First-principles data

Na7Co2O6 (sodium cobalt oxide) (space group C2/c) by r²SCAN => volume per atom 14 Å³ per atom [lab value: volume = 14.47 Å³/atom (diffraction)]
calcite calcium carbonate (space group R-3c) by revPBE+D3 => ε_inf 2.72 [lab value: electronic permittivity = 2.182 (calcite, along c, extrapolated from visible refractive index, refractive index dispersion)]
rock-salt lithium hydride by optB88-vdW => elastic constant C33 79.5 GPa, elastic constant C44 51.0 GPa, elastic constant C66 51.0 GPa [lab value: C44 = 42.4 GPa (single crystal, ultrasonic sound velocity)]
isoferroplatinum (FePt3) by BLYP (remark: in its own antiferromagnetic order) => net magnetization 0.0 μ_B/atom [lab value: Fe0.25Pt0.75 (alloy, Fm-3m): saturation moment per atom = 0.94 μB (4.2 K, magnetization)]
ThOS (thorium oxysulfide) (space group P4/nmm) by vdW-DF2 => E_form -3.3 eV atom⁻¹
K2EuGeSe5 (space group P21/c) by PBE+D3 (remark: in its own antiferromagnetic order) => net magnetization 0.0 μ_B/atom
BaV2O6·H2O (space group P212121) by r²SCAN => cohesive energy E_coh 5.39 eV atom⁻¹
L12 NbRh3 by HSE => volume per atom 14 Å³ per atom [lab value: volume = 14.43 Å³/atom (diffraction)]